First-principles data

When Mn2RuC6N6 [P-31m, trigonal] is calculated with r2SCAN meta-GGA, the cell volume per atom is 14.1 Å³/atom.

When LiNbO3-type ULiO3 is calculated with r2SCAN+U, the cell volume per atom is 12.8 Å³/atom.

We ran r2SCAN meta-GGA on Zn2Sr2Sb2O [P63/mmc, hexagonal] and found that its cell volume per atom is 24.2 Å³/atom.

We ran r2SCAN meta-GGA on K3GdB6H24 [P21/c, monoclinic] and found that its cell volume per atom is 10.5 Å³/atom.

When In2CaO4 [Cmcm, orthorhombic] is calculated with r2SCAN meta-GGA, the cell volume per atom is 12.6 Å³/atom.

We ran r2SCAN meta-GGA on T′-CuNd2O4 and found that its cell volume per atom is 13.7 Å³/atom. In experiments on it, the volume is 13.57 Å³/atom (293 K, diffraction).

When AgPm7Cl12 [R-3, rhombohedral] is calculated with r2SCAN+rVV10, the cell volume per atom is 27.9 Å³/atom.

We ran r2SCAN meta-GGA on GaZn3B6PO12 [R3m, rhombohedral] and found that its cell volume per atom is 9.6 Å³/atom.

We ran r2SCAN meta-GGA on chalcopyrite MgSiN2 [I-42d] and found that its cell volume per atom is 10.6 Å³/atom.

We ran r2SCAN+rVV10 on defect chalcopyrite Al2CdTe4 and found that its cell volume per atom is 32.3 Å³/atom.

We ran r2SCAN meta-GGA on ScBi3O6 [R-3, rhombohedral] and found that its cell volume per atom is 16.1 Å³/atom.

When 1:2 ordered perovskite Nb2CaBa3O9 is calculated with r2SCAN meta-GGA, the cell volume per atom is 14.7 Å³/atom.